Calculated properties

MACE-MPA-0 (machine-learned potential) run on L10 iron palladium finished: lowest zone-center optical phonon frequency (negative if imaginary) = 157.8 cm^-1
PBE run on trigonal ordered Cd₀.₅Mg₀.₅S₀.₅Se₀.₅ [#156], biaxial ε_∥ = +1.5%, (11-20) plane finished: hole eff. mass (directional harmonic avg.) = 0.423 m₀, E_strain = 2.499 meV per atom, average in-plane normal stress (+ tensile, − compressive) = 1.113 GPa
r²SCAN run on TiCrCSi [R3m] finished: E_form = -0.3 eV atom⁻¹
PBE run on rhombohedral InV₃O₆ [#146], keeping the V₃GaO₆ lattice finished: largest local spin magnetic moment μ_spin = 1.192 Bohr magnetons
GW (G0W0@PBE) run on hexagonal ordered Si₀.₅Ge₀.₅ [#187], biaxial ε_∥ = +1.6%, (0001) plane finished: calculated lowest direct bandgap = 0.797 eV
PBE+D3(BJ) run on trigonal ordered InTe₀.₅Se₀.₂₅S₀.₂₅ [#156], biaxial ε_∥ = -1.5%, (0001) plane finished: calculated lowest direct bandgap = 0.435 eV
LDA run on tetragonal PbCdS₂ [#123], external pressure of 4 GPa finished: electronic density of states near the Fermi level (within about 0.2 eV) = 0.138 states/eV per atom
MACE-MPA-0+D3(BJ) (machine-learned potential) run on trigonal ordered MgS₀.₅Te₀.₅ [#156], biaxial ε_∥ = -2%, (11-20) plane finished: E_strain = 2.850 meV per atom, average in-plane normal stress (+ tensile, − compressive) = -0.783 GPa
PBE run on SbP4TaO10 [Pc], -0.5% biaxial strain in the (010) plane finished: a = 7.835 Å, lattice parameter b = 10.12 Å, length of lattice vector c = 6.734 Å, crystal density = 3.978 g/cm^3, mean nearest-neighbour (NN) spacing = 1.676 Å, smallest first-neighbour distance of oxygen = 1.584 Å
SevenNet-l3i5 (machine-learned potential) run on tetragonal ordered Sn₀.₂Ge₀.₈ [#119], shear strain of +2.25% between the [100] and [001] directions finished: E_strain = 0.843 meV per atom, shearing stress (τ) = 0.464 GPa
PET-OMat-S (machine-learned potential) run on rhombohedral CuCo [#166] finished: E_form = 0.1 eV atom⁻¹
LDA run on rhombohedral bismuth selenide [#166] (remark: without LO-TO splitting) finished: maximum zone-center phonon frequency (no LO-TO splitting) = 183 cm^-1; vs observed: highest zone-centre phonon = 178 cm⁻¹ (at 4 K, by Raman scattering, on a single crystal)
MEAM (force field) run on rock-salt TiN [Fm-3m], +1% uniaxial strain along [001] finished: E_strain = 1.754 meV per atom, uniaxial stress (tension positive) = 5.819 GPa
SevenNet-l3i5 (machine-learned potential) run on trigonal NbTa₂CN₂ [#156] finished: compression modulus = 326 GPa
PBEsol run on CaGe2 [I4/mmm] finished: crystal density = 4.811 g/cm^3, mean nearest-neighbour (NN) spacing = 2.819 Å, a = 3.526 Å, length of lattice vector c = 10.29 Å, minimum nearest-neighbour distance for Ca = 3.078 Å
PBEsol run on trigonal tellurium, +1.6% strain applied along the [1-100] axis finished: lowest zone-center optical phonon frequency (negative if imaginary) = 79.42 cm^-1
vdW-DF2 run on cubic AuLi₃ [#225] finished: electronic density of states near the Fermi level (within about 0.2 eV) = 0.334 states/eV per atom, Fermi-surface average of v_F = 7.268 10⁵ m/s, Voigt–Reuss–Hill shear modulus = 12.97 GPa, isotropic Young's modulus in the Voigt–Reuss–Hill (VRH) scheme = 34.85 GPa, c11 = 42.36 GPa, c12 = 34.36 GPa
rev-vdW-DF2 run on trigonal ReSnS₄ [#156], external pressure of 1 GPa finished: average volume per atom = 20 Å3/atom
r²SCAN run on trigonal Mn₂CaSb₂ [#164] finished: calculated E_g = 0.4 eV
PBE+D3(BJ) run on hexagonal ordered Hg₃P₀.₅As₀.₅ [#187], external pressure of 0.5 GPa finished: volumetric strain = -0.960 %
SCAN run on pseudobrookite-type magnesium dititanate, biaxial ε_∥ = -1%, (100) plane (remark: doubtful) finished: hole eff. mass (directional harmonic avg.) = 1.037 m₀
SCAN run on hexagonal AlNbTiC [#186] (remark: doubtful: it includes the strain energy of another functional's geometry) finished: relative energy vs. P-3m1 ordering = -23.37 meV per atom
PBEsol run on tetragonal AlScAs₂ [#123] finished: average volume per atom = 19 Å3/atom
PBEsol run on B2 nickel monoaluminide [#221] finished: c44 = 128.1 GPa, Poisson's ratio (Voigt–Reuss–Hill average) = 0.305, polycrystalline longitudinal sound velocity = 6.787 km/s, transverse sound velocity v_t of the polycrystalline aggregate = 3.594 km/s, elastic Debye temperature θ_D = 525.6 K; vs observed: C44 = 116.8 GPa (single crystal), Poisson's ratio = 0.313 (298 K)
PET-MAD-S 1.6 (machine-learned potential) run on tetragonal ordered GeSe₀.₅Te₀.₅ [#123], external pressure of 1 GPa finished: lowest zone-center optical phonon frequency (negative if imaginary) = -126.1 cm^-1
BLYP run on Ti2Nb2VN5 [I4mm] finished: electronic density of states near the Fermi level (within about 0.2 eV) = 0.575 states/eV per atom
PBEsol run on GeBiSbS₄, freestanding sheet, in-plane ε_xx = ε_yy = +0.5% (remark: doubtful) finished: CBM depth below vacuum = 5.2 eV
PET-OMat-S+D3(BJ) (machine-learned potential) run on trigonal Mg₂CaAs₂ [#164], biaxial ε_∥ = +1.6%, (0001) plane (remark: without LO-TO splitting) finished: maximum zone-center phonon frequency (no LO-TO splitting) = 275 cm^-1
PBE+rVV10L run on cubic Cr₄InAuS₈ [#216], FM finished: electronic density of states near the Fermi level (within about 0.4 eV) = 0.094 states/eV per atom, degree of spin polarisation around E_F = 31.89 %, largest local spin magnetic moment μ_spin = 2.919 Bohr magnetons
PBEsol run on Hg2TeS [R-3m] finished: average volume per atom = 24 Å3/atom
PBE+D3(BJ) run on SnSSe [Cm], +2% biaxial strain in the (001) plane finished: E_strain = 3.976 meV per atom, average in-plane normal stress (+ tensile, − compressive) = 1.296 GPa
LDA run on CuBr2 [C2/m], -1.6% biaxial strain in the (001) plane finished: electronic density of states near the Fermi level (within about 0.2 eV) = 0.656 states/eV per atom, Fermi-surface average of v_F = 3.548 10⁵ m/s